PaRu2In (No. 225) / r2SCAN / Voigt–Reuss–Hill shear modulus 37.17 GPa / Young's modulus (Voigt–Reuss–Hill average) 104.5 GPa / elastic stiffness c11 238.3 GPa / elastic stiffness c12 156.0 GPa / elastic stiffness c44 34.71 GPa / ν_VRH 0.405
Mg2PdAl (No. 123), -2.4% uniaxial strain along [100] / LAK / density of states within about 0.2 eV of the Fermi energy 0.319 states/eV per atom / avg. Fermi velocity vF 9.471 10⁵ m/s / strain energy 0.784 meV/atom / uniaxial stress σ (positive in tension) -0.480 GPa
MnPdO4 (P21/c) / AM05 / theoretical energy gap 0.00 eV
Ir2Pt7 (P-31m) / PBEsol / bulk elastic modulus 309 GPa
Mo2Co5NiAl4 (I4/mmm) / PBEsol (remark: without LO-TO splitting) / maximum zone-center phonon frequency (no LO-TO splitting) 413 cm⁻¹
Co2Ga3 (P-3m1), +1% uniaxial strain along [0001] / PBEsol / density of states within about 0.2 eV of the Fermi energy 0.839 states/eV per atom / strain energy 1.143 meV/atom / uniaxial stress σ (positive in tension) 2.787 GPa
K2HgSiSe4 (I-42m) / HSE06 / theoretical lowest direct bandgap 2.960 eV / Voigt–Reuss–Hill shear modulus 10.61 GPa / Young's modulus (Voigt–Reuss–Hill average) 27.41 GPa / elastic stiffness c11 35.70 GPa / elastic stiffness c12 13.25 GPa / elastic stiffness c13 7.92 GPa
SrCoSb (P63/mmc) / PBEsol / E_f -0.36 eV atom⁻¹
VB3 (No. 166), +1.6% uniaxial strain along [1-100] / r2SCAN / volume per atom 7.9 Å3/atom
Ca3SiO (Pnma), at 4.5 GPa / HSE06 / theoretical lowest direct bandgap 0.496 eV [measured: Ca3SiO (Pnma) at ambient pressure: band gap 0.87 eV (powder, diffuse reflectance)]
Fe3Sn2 (R-3m), +1.5% biaxial strain in the (0001) plane / r2SCAN / magnetic moment per atom 1.40 μB per atom [measured: Fe3Sn2 (R-3m): net moment 1.26 μB/atom (roughly, at 5 K, by magnetometry, on a single crystal)]
GaAlSTeSe (P1), -1.5% biaxial strain in the (100) plane / PBEsol / strong-absorption onset (α = 10 μm⁻¹) 2.401 eV / R(589 nm) 30.99 % / n at 589 nm 3.505 / optical constant k at λ = 589 nm 0.138 / n at 193 nm 1.645 / optical constant k at λ = 193 nm 2.356
Pb2W2N5 (No. 12) / PET-OMAD-S (machine-learned potential) / lowest q = 0 optical phonon frequency ν_opt (minus sign if imaginary) 48.95 cm⁻¹
Ag3NO4 (No. 215) / AM05 / density of states within about 0.2 eV of the Fermi energy 0.105 states/eV per atom / Voigt–Reuss–Hill shear modulus 7.39 GPa / Young's modulus (Voigt–Reuss–Hill average) 21.60 GPa / elastic stiffness c11 118.6 GPa / elastic stiffness c12 79.91 GPa / elastic stiffness c44 3.37 GPa
Zn5SeTe4 (I-4) / PBEsol+D3 / theoretical energy gap 1.36 eV
Au2ZnSiSe4 (No. 31), -1% uniaxial strain along [001] / PBEsol / volume per atom 23.1 Å3/atom